[DFT (PBEsol)] Cu2ZnSiSeSTe2 (Cm): highest Γ-point phonon frequency of the simulation cell = 414.4 cm-1, ΔH_mix relative to Cu₂ZnSiS₂Te₂ (Fmm2) and Cu₂ZnSiSe₂Te₂ (Fmm2) = -1.560 meV atom⁻¹
[DFT-LDA] orthorhombic Ca₄RuIrRh₂N₄ (#69) (remark: doubtful: it includes the strain energy of another functional's geometry): formation energy from the elements = -0.94 eV/atom
[DFT (PBEsol)] Cu3Ti-type Cu₃Sn, (010) in-plane biaxial strain of -1.2% (remark: without LO-TO splitting): ω_max(Γ) = 234 cm-1
[r2SCAN meta-GGA] cubic Zr₆InZn (#200): electron-phonon resistivity at 300 K = 29.4 μΩ-cm
[HSE06 hybrid DFT] orthorhombic YIn₂AlN₄ (#25): atomic volume = 14.5 Å3/atom
[DFT (PBEsol)] cubic V₄SiTe₈ (#216): formation energy from the elements = -0.29 eV/atom
[HSE06 hybrid DFT] monoclinic La₃BiSe₃ (#12) (remark: without LO-TO splitting): ω_max(Γ) = 208 cm-1
[DFT-LDA] trigonal Sn₂GeSSe₅ (#156) (remark: doubtful: it includes the strain energy of another functional's geometry): formation energy from the elements = -0.26 eV/atom
[PET-MAD-S 1.6 (machine-learned potential)] Cs2Na3LiF6 (C2): atomic volume = 16.2 Å3/atom
[PET-OMat-S (machine-learned potential)] MgCoSb (F-43m): incompressibility = 87 GPa
[r2SCAN meta-GGA] cubic MoGa₃ (#221): atomic volume = 15.3 Å3/atom
[PET-OMat-S (machine-learned potential)] cesium bismuth bromide perovskite, (0001) in-plane biaxial strain of +3%: atomic volume = 43.9 Å3/atom [measured: unstrained Cs3Bi2Br9 (P-3m1): volume = 38.79 Å³/atom (diffraction)]
[HSE06 hybrid DFT] monoclinic Au₂SiSe₃ (#9): computed band gap Eg = 1.89 eV
[DFT (PBEsol)] tetragonal CaSnTe₂ (#123) (remark: without LO-TO splitting): ω_max(Γ) = 172 cm-1
[GFN1-xTB (tight binding)] rhombohedral In₂Ga₃P₄As (#160): atomic volume = 23.9 Å3/atom
[BEEF-vdW] monoclinic V₄Rh (#12) (remark: without LO-TO splitting): ω_max(Γ) = 291 cm-1
[HSE06 hybrid DFT] Cd2Y (Fd-3m): electronic DOS in a window of about ±0.2 eV centered on the Fermi energy = 0.616 states/eV per atom
[optB88-vdW] CaAgF4 (I4/mcm): electronic DOS in a window of about ±0.4 eV centered on the Fermi energy = 0.440 states/eV per atom
[r2SCAN meta-GGA] beta-silver aluminate, (001) in-plane biaxial strain of -3.6%: computed band gap Eg = 1.38 eV [measured: unstrained AgAlO2 (orthorhombic β, Pna21): band gap = 2.95 eV]
[r2SCAN meta-GGA] tetragonal Cr₂Pt₃ (#139) (remark: doubtful: it relaxed to a cell whose proportions differ from the given one's by over 8%): elastic stiffness c13 = 166.2 GPa, elastic stiffness c33 = 271.5 GPa, elastic stiffness c44 = 108.8 GPa, maximum atom-resolved spin moment = 3.193 μ_B, Poisson's ratio (Hill) = 0.320, polycrystalline longitudinal sound velocity = 4.482 km/s
[PET-OMat-S (machine-learned potential)] La2AgCu (P4/mmm): formation energy from the elements = -0.20 eV/atom
[r²SCAN+SOC] cubic Mn₃Ir (#221) (remark: doubtful: the cells may be in different spin or electronic states, so their differences needn't come from the stated change): electronic DOS in a window of about ±0.2 eV centered on the Fermi energy = 1.077 states/eV per atom, maximum atom-resolved spin moment = 1.347 μ_B, magnitude of the largest atomic orbital magnetic moment = 0.052 μ_B [measured: Mn3Ir (phase not stated): ordered moment = 2.6 μB (for Mn)]
[r²SCAN+D3(BJ)] monoclinic hafnium trisulfide (#11), uniaxially strained by +3% along [100]: atomic volume = 20.8 Å3/atom
[rMGGAC] tetragonal Ba₃Bi₂O₅Se (#123): electron effective mass m* = 0.25 m_0
[DFT-LDA] tetragonal Sc₂N (#141): atomic volume = 15.1 Å3/atom
[HSE06 hybrid DFT] tetragonal YCuMnGe₂ (#119), uniaxially strained by +0.75% along [110]: electronic DOS in a window of about ±0.2 eV centered on the Fermi energy = 0.307 states/eV per atom, spin polarization near the Fermi level = -45.59 %, maximum atom-resolved spin moment = 4.075 μ_B, strain energy = 0.403 meV atom⁻¹, σ (uniaxial, tension positive) = 0.969 GPa
[SOGGA] ScZrRuPt (F-43m), +2% biaxial strain in the (001) plane: frequency of the lowest Γ-point optical mode (negative values denote imaginary frequencies) = 114.9 cm-1
[DFT (PBEsol)] Ru2RhAg (Pmmm): electronic DOS in a window of about ±0.2 eV centered on the Fermi energy = 1.241 states/eV per atom, average Fermi velocity = 3.348 10⁵ m/s, VRH shear modulus G = 118.8 GPa, Hill-averaged Young's modulus = 304.2 GPa, Poisson's ratio (Hill) = 0.280, polycrystalline longitudinal sound velocity = 5.677 km/s
[AM05] orthorhombic LaPt₂ZnAg (#22) (remark: doubtful: it includes the strain energy of another functional's geometry): ΔH_mix relative to LaPt₂Zn₂ (I4/mmm) and LaPt₂Ag₂ (I4/mmm) = 23.35 meV atom⁻¹
[B1WC] trigonal CdZrSeO₆ (#149), in the unit cell of CdTiSeO₆: computed min. direct gap = 3.607 eV
[r2SCAN meta-GGA] antifluorite lithium oxide, uniaxially strained by +3% along [111]: hole effective mass (harmonic mean over directions) = 1.433 m_0
[mBJ] tetragonal MgCdZn₂S₄ (#111), in the unit cell of MgCdZn₂Se₄: computed min. direct gap = 3.107 eV